- TeMoO6 (space group Pmm2), at p = 12 GPa: PBE (remark: doubtful: the gap is so narrow that the bands may be crossed or inverted) calculated band gap 0.0 eV
- lithium niobium sulfide LiNbS3 (space group R3c), biaxial ε∥ = +1.5%, (0001) plane: HSE06 calculated band gap 1.5 eV
- A15 Nb3Ir, biaxial ε∥ = +1.2%, (001) plane: r2SCAN calculated band gap 0.0 eV [experimental value: unstrained Nb3Ir (A15, Pm-3n): band gap = 0 eV (a metal, no gap)]
- SiGe7 (space group P3m1): r2SCAN calculated band gap 0.4 eV
- SiGe (space group C2/c): LDA calculated band gap 0.4 eV [experimental value: Si0.5Ge0.5 (alloy, amorphous): optical gap = 1.45 eV (film, hydrogenated a-Si,Ge:H, about 50 at.% Ge, glow discharge, Tauc plot)]
- magnesium zinc telluride Mg3ZnTe4 (space group R-3m): r2SCAN (remark: doubtful: so small a gap may close between the k-points) calculated band gap 0.1 eV
- magnesium gallium vanadium phosphide Mg2GaVP4 (space group I-4), +2% biaxial strain in (100), no Poisson relaxation: PBEsol calculated band gap 0.0 eV
- tin magnesium oxide SnMgO2, nanosheet, isotropic in-plane strain of +1%: GLLB-SC calculated band gap 4.0 eV
- LiAu3 (space group Pm-3m), on the lattice of NiAu3: PBEsol calculated band gap 0.0 eV
- spinel CdCr2S4 (space group Fd-3m), +1% biaxial strain in the (001) plane, other dimensions held: PBE calculated band gap 0.6 eV [experimental value: unstrained CdCr2S4 (spinel, Fd-3m): optical gap = 1.6 eV (300 K, approximate)]
- HfSi5N8 (space group Pm), at the lattice parameters of GeSi5N8: PBE calculated band gap 3.2 eV
- MnBi (manganese bismuthide) (space group P6_3/mmc): rVV10 calculated band gap 0.0 eV [experimental value: band gap = 0 eV (low-temperature phase, NiAs type, metallic, no gap)]
- AlB2N3 (space group C2/m): HSEsol calculated band gap 4.2 eV
- Pt3Se4S2 (space group R3), +2% biaxial strain in (0001), no Poisson relaxation: rev-vdW-DF2 calculated band gap 0.0 eV
- anatase titanium(IV) oxide: r2SCAN calculated band gap 2.5 eV [experimental value: band gap = 3.2 eV (anatase)]
- potassium tantalum niobium oxide K2TaNbO6 (space group P4/mmm), shear strain of +3.6% between the [001] and [100] directions: PBE calculated band gap 1.5 eV [experimental value: unstrained KTa0.5Nb0.5O3 (alloy): band gap = 3.6 eV]
- Al2NP (space group P3m1): PBEsol calculated band gap 0.0 eV
- L21 Ni2ScIn: r2SCAN calculated band gap 0.0 eV
- beryllium cadmium zinc selenide BeCd4Zn3Se8 (space group Pm): PBE+D3 calculated band gap 1.1 eV
- Ga2NP (space group R3m), on the lattice of Al2NP: PBE calculated band gap 0.0 eV
- WMoO6 (space group Cmm2), +2% uniaxial strain along [100], other dimensions held: PBE calculated band gap 1.3 eV
- IrS2 (iridium disulphide) (space group P4_2/mnm): PBEsol calculated band gap 0.0 eV [experimental value: IrS2 (Pnma): optical gap = 0.9 eV (298 K)]
- In2TeS (space group Ima2): r2SCAN calculated band gap 0.2 eV
- TiSi (titanium monosilicide) (space group Cmmm): SCAN calculated band gap 0.0 eV [experimental value: TiSi (Pnma): band gap = 0 eV (metallic, no gap)]